Simulation summary

BaAl2TiO6 (space group I-42m) by r²SCAN => electron effective mass m* 1.53 m_e
hydrogen bromide (space group I4mm) by DFT-LDA (remark: doubtful: it includes the strain energy of another functional's geometry) => ΔE (vs. Cmc21 phase) 71.95 meV/atom
gamma titanium monoaluminide, ε_biax = +2.4% in the (100) plane by MACE-MPA-0 (machine-learned potential) => lowest ω_opt(Γ) (< 0 if imaginary) 205.6 1/cm
CuSbS2 (space group R3m), at 2 GPa by r²SCAN => theoretical energy gap 0.00 eV [experiment: CuSbS2 (phase not stated) at ambient pressure: band gap 1.55 eV (300 K, indirect, optical absorption)]
ordered Si0.375Ge0.625 (space group Pmm2), ε_biax = -0.75% in the (100) plane by GFN1-xTB (tight binding) => ΔE vs. the undeformed cell 1.178 meV/atom, mean in-plane stress σ∥ (positive = tensile) -1.075 GPa
Ru9Pt (space group P-6m2), ε_biax = -0.5% in the (10-10) plane by r²SCAN => density of states N(E) averaged over approximately EF ± 0.2 eV 0.837 states/eV per atom, ΔE vs. the undeformed cell 1.416 meV/atom, mean in-plane stress σ∥ (positive = tensile) -3.334 GPa
ordered Ba0.5Sr0.5HfO3 (space group P4/mmm), ε_biax = +1.5% in the (001) plane by GGA-PBEsol (remark: doubtful) => ΔE vs. the undeformed cell 7.275 meV/atom
Ba6GaN5 (space group P6_3/mcm) by MACE-MPA-0 (machine-learned potential) => VRH shear modulus G 16.63 GPa, isotropic Young's modulus in the Voigt–Reuss–Hill (VRH) scheme 44.66 GPa, single-crystal elastic constant C11 81.46 GPa, single-crystal elastic constant C12 44.51 GPa, single-crystal elastic constant C13 22.54 GPa, single-crystal elastic constant C33 86.00 GPa
Ba2ScTaO6 (space group P4/mmm) by revTPSS (remark: doubtful: it includes the strain energy of another functional's geometry) => E_f -3.19 eV per atom
magnetite (Fe3O4) (space group Fd-3m) by PBE+U => density of states N(E) averaged over approximately EF ± 0.4 eV 0.482 states/eV per atom, largest on-site spin moment 3.985 μ_B [experiment: ordered moment 3.82 μB (single crystal, for Fe, 298 K, A (tetrahedral) site, 1.2% Ti, room temperature uncertain)]
strontium nitride chloride (space group R-3m) by PET-MAD-S 1.6 (machine-learned potential) => E_f -1.71 eV per atom
NiSnP2O8 (space group Pmc21) by PBE+U => largest on-site spin moment 1.830 μ_B
TaVS5 (space group I4mm) by GGA-PBE => density of states N(E) averaged over approximately EF ± 0.2 eV 0.606 states/eV per atom
cubic rubidium cadmium trichloride (space group Pm-3m) by PW91 => bulk modulus B 31 GPa
ordered Ba0.5Sr0.5NbO3 (space group P4/mmm) by GGA-PBE => E_f -2.87 eV per atom
bismuth monotelluride (space group Fm-3m), ε_biax = +1.5% in the (110) plane by TPSS => density of states N(E) averaged over approximately EF ± 0.2 eV 0.841 states/eV per atom
ordered In0.5Ga0.5Se (space group R3m) by HSE06@PBE => theoretical direct gap Eg,dir 0.781 eV
WMoCSi (space group Pmm2), ε_biax = +1% in the (100) plane by MS2 => density of states N(E) averaged over approximately EF ± 0.2 eV 0.483 states/eV per atom, ⟨vF⟩ 3.655 10⁵ m/s
ThPt2Ge2 (space group I4/mmm) by GGA-PBEsol => volume 18.8 A^3/atom
TlSe (space group P63/mmc), started as wurtzite by MS2 (remark: doubtful: it includes the strain energy of another functional's geometry) => ΔE (vs. I4/mcm phase) 105.8 meV/atom
ordered PbZr0.5Ti0.5O3 (space group Pmm2), ε_biax = -0.5% in the (001) plane by HSE => theoretical direct gap Eg,dir 3.619 eV
wurtzite indium monophosphide (space group P6_3mc) by GGA-PBEsol => electron effective mass m* 0.05 m_e [experiment: InP (P63mc): electron mass 0.078 m_e (nanostructure, along c, magneto-photoluminescence up to 29 T)]
WSSe (space group P-6m2) by rVV10 => E_f -0.67 eV per atom
wurtzite AlSb (space group P63mc) by WC => theoretical direct gap Eg,dir 1.040 eV [experiment: AlSb (F-43m): smallest direct gap 2.22 eV (300 K, optical)]
ordered HgSe0.8Te0.2 (space group I-4m2), uniaxial strain ∥ [100]: +1.5% by GGA-PBEsol => theoretical energy gap 0.00 eV
NbWIr2O8 (space group Pm) by MACE-MPA-0 (machine-learned potential) (remark: doubtful: it relaxed to a cell whose proportions differ from the given one's by over 8%) => lowest ω_opt(Γ) (< 0 if imaginary) -110.9 1/cm
diantimony trisulfide, isolated sheet, uniaxial ΔL/L0 = +2% along the in-plane direction orthogonal to a shortest lattice vector by DFT-LDA => electron effective mass m* 0.21 m_e
Pb6SeTe5 (space group P-3m1), +2% uniaxial strain along [11-20] by r²SCAN => volume 34.2 A^3/atom
cubic caesium lead bromide, ε_biax = -0.75% in the (001) plane by GGA-PBE => electron effective mass m* 0.22 m_e
Ga3NPAs (space group P3m1), ε_biax = -2.4% in the (11-20) plane by GGA-PBEsol => density of states N(E) averaged over approximately EF ± 0.2 eV 0.075 states/eV per atom, ΔE vs. the undeformed cell 11.34 meV/atom, mean in-plane stress σ∥ (positive = tensile) -4.409 GPa
B4NPAs2 (space group Pmm2) by GFN1-xTB (tight binding) (remark: doubtful: the gap is so narrow that the bands may be crossed or inverted) => theoretical energy gap 0.12 eV
W2Se3S, sheet by HSE06@PBE (remark: doubtful) => E_vac − E_VBM 5.25 eV